When ordered Y<sub>2</sub>Sn<sub>0.5</sub>Ge<sub>1.5</sub>O<sub>7</sub> (R-3m, rhombohedral) is calculated with r²SCAN, the average volume per atom is 11 Å³ per atom. We ran r²SCAN+rVV10 on V2O5 (Pnma) and found that its average volume per atom is 12 Å³ per atom. Experiment gives V2O5 (Pmmn) a volume of 12.65 Å³/atom (diffraction). We ran r²SCAN on PbFCl-type CaHCl (P4/nmm) and found that its mass per unit volume is 2.54 g cm⁻³, its formation energy ΔE<sub>cp</sub> relative to the most competing phases is -31 meV atom⁻¹ and its cohesive energy (E<sub>coh</sub>) is 3.65 eV per atom. Experimentally, CaHCl (P4/nmm) has a density of 2.45 g/cm³ (PbClF type, 298 K). We ran r²SCAN's bands fitted to HSE06's (with spin-orbit coupling) on sodium hydride (P6<sub>3</sub>/mmc, hexagonal) (temperature: 600, bands: hse06, doping: 20) and found that its HSE06+SOC band gap of the bands used (negative for band overlap) is 4.25 eV. We ran HSE06+D3 on WMoS4 (P-6m2) and found that its computed electronic band gap is 1.7 eV. Experiment gives WMoS4 (alloy, P63/mmc) a band gap of 1.4 eV (photoluminescence at ambient conditions). When ordered Ba<sub>0.5</sub>Ca<sub>0.5</sub>H<sub>2</sub> (Pmc2<sub>1</sub>, orthorhombic) is calculated with r²SCAN, the computed E<sub>g</sub> (direct) is 3.74 eV. We ran PBEsol, from the optical spectrum on Zr<sub>4</sub>CN<sub>3</sub> (R-3m, rhombohedral) (wavelength: 800, thickness: 10) and found that its Drude plasma frequency is 6.97 eV. We ran r²SCAN on sodium tetrachloropalladate (P4/m, tetragonal) and found that its magnetic moment per atom is 0.0 μB/atom. When cubic zirconium trialuminide is calculated with r²SCAN, the mass per unit volume is 4.19 g cm⁻³, the formation energy ΔE<sub>cp</sub> relative to the most competing phases is 24 meV atom⁻¹, the cohesive energy (E<sub>coh</sub>) is 4.62 eV per atom and the total density of states (TDOS) at E<sub>F</sub> is 0.42 per eV per atom. Experiment gives ZrAl3 (tetragonal, I4/mmm) a density of 4.1 g/cm³. We ran HSE06 on CaZn(SeCN)4 (P1) and found that its computed E<sub>g</sub> (direct) is 4.23 eV. We ran r²SCAN+rVV10, for the best-conducting or the mean polarisation on NaYI3 (P-6c2) and found that its photon energy at which the imaginary part of the interband dielectric function reaches 1 (highest-conductivity polarization or polarization average) is 4.72 eV and its energy of the first plasmon for the polarisation of highest conductivity or averaged over polarisations is 1.73 eV. We ran HSE06 on TlNbWO6 (Imma) and found that its computed electronic band gap is 4.2 eV. When Sr<sub>2</sub>OF<sub>2</sub> (P-3m1, trigonal) is calculated with HSE06, the computed E<sub>g</sub> (direct) is 5.88 eV. When TiCuGa<sub>2</sub> (P4/mmm, tetragonal) is calculated with a learned potential, Reuss's bound at 300 K, on a structure that the potential relaxed and DFT didn't, the MLFF Reuss bound on the bulk modulus at room temperature is 113.2 GPa. When CrTh<sub>2</sub>N<sub>3</sub> (Immm, orthorhombic) is calculated with r²SCAN+rVV10, the mass per unit volume is 10.63 g cm⁻³, the formation energy ΔE<sub>cp</sub> relative to the most competing phases is -98 meV atom⁻¹, the cohesive energy (E<sub>coh</sub>) is 6.82 eV per atom and the total density of states (TDOS) at E<sub>F</sub> is 0.12 per eV per atom. As measured, it has a density of 10.623 g/cm³ (U2CrN3 type, X-ray density). When Ca<sub>3</sub>HgO<sub>4</sub> (P-3m1, trigonal) is calculated with r²SCAN+rVV10, the mass per unit volume is 5.29 g cm⁻³ and the cohesive energy (E<sub>coh</sub>) is 4.96 eV per atom. When (HF)2(OF2) (Cm) is calculated with r²SCAN+rVV10, the magnetic moment per atom is 0.0 μB/atom. We ran r²SCAN on Li<sub>10</sub>Hf<sub>2</sub>MoN<sub>8</sub> (C2/m, monoclinic) (remark: or more) and found that its heaviest principal electron mass is 50 m0 and its highest hole effective mass in any crystal direction is 50 m0. When Yb<sub>2</sub>InGe<sub>2</sub> (P4/mbm, tetragonal) is calculated with PBEsol, Reuss's bound at 300 K, the B<sub>R</sub> (300 K, PBEsol) is 58.3 GPa. We ran r²SCAN on CsNi<sub>2</sub>Se<sub>2</sub> (Cmmm, orthorhombic) and found that its average volume per atom is 23 Å³ per atom. We ran HSE06 on yttrium fluoroselenide (Cmcm, orthorhombic) and found that its computed electronic band gap is 2.3 eV. When SmOAt (P4/nmm) is calculated with r²SCAN+rVV10, the average volume per atom is 26 Å³ per atom. We ran r²SCAN+rVV10 on Na2PdP2S6 (C2/m) and found that its average volume per atom is 22 Å³ per atom. We ran r²SCAN on KSrGeF7 (C2) and found that its formation energy from the elements is -3.3 eV per atom. We ran r²SCAN on BaGaSbO (P6<sub>3</sub>mc, hexagonal) and found that its formation energy from the elements is -1.7 eV per atom. When La<sub>5</sub>ThIn<sub>2</sub> (I4/mmm, tetragonal) is calculated with r²SCAN, the magnetic moment per atom is 0.0 μB/atom. When scheelite-type SrMoO4 (I41/a) is calculated with r²SCAN, the maximum phonon frequency ω<sub>max</sub> at the Gamma point (no NAC) is 902 cm⁻¹, the position of the strongest Raman peak between 120 and 400 cm⁻¹ is 326 cm⁻¹, the absolute Raman efficiency of the dominant line in the 120–400 cm⁻¹ window is 148.5 10⁻⁹ per cm and steradian, the total Raman dS/dΩ (non-LO modes, 120–400 cm⁻¹) is 379.3 10⁻⁹ per cm and steradian and the integrated intensity of the strongest Raman peak between 120 and 400 cm⁻¹ relative to the whole spectrum is 17 %. Experiment gives SrMoO4 (I41/a) a highest zone-centre phonon of 886 cm⁻¹ (powder, FT-Raman). We ran r²SCAN on IrGe (Pnma, orthorhombic) and found that its formation energy from the elements is -0.3 eV per atom. Experiment gives it a formation enthalpy of -66.21 kJ/mol, or -0.3431 eV/atom (direct synthesis calorimetry). When AuGaS<sub>2</sub> (R-3m, rhombohedral) is calculated with r²SCAN+rVV10, the average volume per atom is 20 Å³ per atom. We ran r²SCAN, harmonic on BaBiBr (P4/nmm, tetragonal) and found that its lowest zone-center optical phonon frequency from r2SCAN (imaginary modes shown as negative) is -69 cm⁻¹, its r2SCAN maximum zone-center phonon frequency without the nonanalytic correction is 110 cm⁻¹, its min. cell-doubling phonon freq. (r2SCAN, imaginary as negative) is -69 cm⁻¹, its r2SCAN imaginary soft-mode frequency (most negative value, 0 if none) is -69 cm⁻¹ and its max. phonon freq. (r2SCAN) is 122 cm⁻¹. We ran r²SCAN on PbLa<sub>2</sub>Mo<sub>4</sub>O<sub>16</sub> (C2, monoclinic) and found that its computed electronic band gap is 3.4 eV. We ran PBEsol on RhTe2 (Pa-3) and found that its ω<sub>ln</sub> is 12.1 meV, its clean-limit London penetration depth is 63 nm, its coherence length ξ of the defect-free superconductor is 125 nm, its spread of SC gap Δ(k) over the FS is 91 % and its λ<sub>ep</sub>⟨(ħω)²⟩ is 134 meV².